CsGdZnTe3 (cesium gadolinium zinc telluride) (P21/m, no. 11) by PBE+U => net spin moment 0.00 μB/atom
Fe6CoNi (P4/mmm) by LDA (remark: doubtful: it includes the strain energy of another functional's geometry) => heat of formation 0.05 eV per atom
BaDy2NiS5 (I4/mcm) by PBE => heat of formation -1.93 eV per atom
HgGeSb2 (R3m, no. 160), ε_[0001] = +0.8%, uniaxial by PBEsol => DOS within ~0.2 eV of E_F 0.331 states/eV per atom, E_strain 0.339 meV atom⁻¹, applied uniaxial stress (σ > 0 for tension) 0.389 GPa
CsCl-type LiHg, ε_[110] = +0.75%, uniaxial by PET-OMat-S (machine-learned potential) => lowest optical-branch frequency at the BZ center (negative for an imaginary mode) 236.9 1/cm
In2NAs (Pmn21), +3.6% biaxial strain in the (001) plane by MACE-MPA-0 (machine-learned potential) (remark: without LO-TO splitting) => top zone-centre optical mode 453 1/cm
Ta-Nb-Ru-Co compound TaNbRu5Co (Pmm2, no. 25) by AM05 => net spin moment 0.00 μB/atom
ScSbSeTe2 (Cm) by PBEsol => density ρ 5.867 g/cm³, nearest-neighbor distance averaged over all atoms 2.820 Å, cell length a 19.96 Å, unit cell dimension b 4.070 Å, unit-cell edge length c 7.024 Å, lattice parameter β (conventional cell) 96.34 degrees
MgSiAs2 (magnesium silicon arsenide) (R-3m, no. 166) by PBE => atomic volume 19.5 Å3/atom
simple cubic antimony by r²SCAN+D4 => mean magnitude of the group velocity on the Fermi surface 16.71 10⁵ m/s, G_H 27.87 GPa, modulus of elasticity (Hill average) 73.37 GPa, single-crystal elastic constant C11 160.3 GPa, single-crystal elastic constant C12 19.58 GPa, single-crystal elastic constant C44 13.27 GPa [experiment: Sb (A7, R-3m): shear modulus 20.7 GPa; Sb (R-3m): Young's modulus 77.9 GPa (298 K)]
BiSbSeTe2, 2D form, uniaxial strain of +3% in the sheet plane, transverse to the shortest primitive vector by PBEsol => VBM depth below vacuum 5.17 eV
TiSiN2O (Cc) by r2SCAN => average of the 4 shortest interatomic distances from the Ti site 1.890 Å
GeO (germanium monoxide) (Pmn21, no. 31) by GW (G0W0@LDA) => theoretical band gap 2.07 eV
TiNbAlC (titanium niobium aluminum carbide) (P-3m1, no. 164), +2.4% [1-100] uniaxial strain, lateral dimensions fixed by PBEsol => E_strain 7.912 meV atom⁻¹, applied uniaxial stress (σ > 0 for tension) 7.334 GPa
TiSe (titanium monoselenide) (P63/mmc, no. 194), biaxially strained by -2.4% in the (0001) plane by SevenNet-l3i5 (machine-learned potential) (remark: without LO-TO splitting) => top zone-centre optical mode 222 1/cm
ZnS (R3m) by PBE => atomic volume 20.2 Å3/atom [experiment: ZnS (4-layer polytype, P63mc): volume 19.81 Å³/atom (diffraction)]